crystal & symmetry & system & method & remark & calculated minimum vertical band gap [eV] & lab value \\
\hline
trigonal Ga$_{4}$TeSe$_{3}$ & P3m1, #156 & +1.5% [1$\bar{1}$00] uniaxial strain & PBE+D4 & - & 0.311 & - \\
1T-ZrSe$_{2}$ & P$\bar{3}$m1, #164 & fixed SnSe$_{2}$ cell & DFT (LDA) & doubtful: the gap is so narrow that the bands may be crossed or inverted & 0.675 & unstrained ZrSe2 (P-3m1): smallest direct gap = 1.61 eV \\
HInO2 & Pmn21 & -2.4% biaxial strain in the (001) plane & DFT-PBEsol & - & 1.814 & HInO2 (Pmn21): optical gap = 3.7 eV (at an unstated temperature, by diffuse reflectance, on a powder) \\
monoclinic Ge$_{5}$Si$_{7}$ & Cm, #8 & under biaxial strain of +0.5% in the (001) plane & HSE06@PBE & - & 1.198 & - \\